1. calcite-type GaBO3 [R-3c]: HSE06 hybrid DFT lattice thermal conductivity along a at 300 K by the Boltzmann equation in HSE06 15.54 W/(m K), lattice thermal conductivity along b at 300 K by the Boltzmann equation in HSE06 15.54 W/(m K), lattice thermal conductivity along c at 300 K by the Boltzmann equation in HSE06 15.87 W/(m K), free path beyond which half of the heat is carried at 300 K by the Boltzmann equation in HSE06 35.4 nm, mean lattice thermal conductivity with one isotope of each element at 300 K by the Boltzmann equation in HSE06 15.94 W/(m K), share of the heat-carrying phonons' scattering that is by four-phonon collisions at 300 K by the Boltzmann equation in HSE06 2.9 %
2. In3 Mg1 Zr5 [P6₃/mcm]: r2SCAN meta-GGA shear modulus 54 GPa, Young's modulus 137 GPa
3. BaCaTi2O6 [Amm2]: Meep, on r2SCAN with the gap of HSE06 efficiency of a flat lens's zone at 633 nm 40.7 %
4. half-Heusler ScNiSb: r2SCAN+rVV10 volume 18.5 Å³ per atom
5. titanium trisulphide (TiS₃) [P2₁/m], temperature: 300: HSE06+D3 lattice thermal conductivity in its best direction at 300 K by the Boltzmann equation in HSE06 19.33 W/(m K), mean lattice thermal conductivity with one isotope of each element at 300 K by the Boltzmann equation in HSE06 11.08 W/(m K), share of the heat-carrying phonons' scattering that is by four-phonon collisions at 300 K by the Boltzmann equation in HSE06 11.0 %, free path beyond which half of the heat is carried at 300 K by the Boltzmann equation in HSE06 32.4 nm, lattice thermal conductivity along a at 300 K by the Boltzmann equation in HSE06 11.30 W/(m K), lattice thermal conductivity along b at 300 K by the Boltzmann equation in HSE06 19.33 W/(m K) [expt.: thermal conductivity = 3.5 W/(m K) (polycrystal, 95% dense, laser flash diffusivity from 323 K)]
6. Ca1 O4 Zn3 [Cm]: G0W0 with spin-orbit coupling calculated band gap 3.40 eV
7. Ge4 Se1 Te3 [R3m]: r2SCAN meta-GGA electron-phonon coupling λ with 0.1 holes per atom in r2SCAN 0.51, logarithmic mean energy of the phonons that couple with 0.1 holes per atom in r2SCAN 8.7 meV, superconducting temperature by anisotropic theory with 0.1 holes per atom in r2SCAN 1.1 K, superconducting temperature with 0.1 holes per atom in r2SCAN 1.2 K
8. N1 Y2(011̄2) surface [P3̄m1]: r2SCAN+rVV10 surface energy 1.23 J/m²